BaPdGe₃ (space group I4mm, no. 107) (-3% [110] uniaxial strain) was studied in GGA-PBEsol, where its volume equals 20.9 Å³/atom.
InAl3N3Sb (space group Pm) was studied in GGA-PBEsol, where its volume equals 15.4 Å³/atom.
Within GGA-PBEsol, silver indium telluride (AgInTe₂) (space group C2, no. 5) is found to have a volume of 33.0 Å³/atom. Measurements on AgInTe2 (I-42d) find a volume of 33.02 Å³/atom (diffraction).
RbScO₂ (space group P6₃/mmc, no. 194) was studied in LDA, where its volume equals 13.9 Å³/atom. Experimentally, RbScO2 (P63/mmc) has a volume of 14.63 Å³/atom (diffraction).
Within GGA-PBEsol, Mo3Ni2 (space group C2/m) is found to have a volume of 13.3 Å³/atom.
ScPt2Zn (space group Fmmm) was studied in r²SCAN, where its volume equals 15.6 Å³/atom.
Within MS-PBEl, B3 beryllium sulfide is found to have a volume of 14.6 Å³/atom.
BaYB2O6 (space group R-3) was studied in HSE, where its volume equals 14.4 Å³/atom.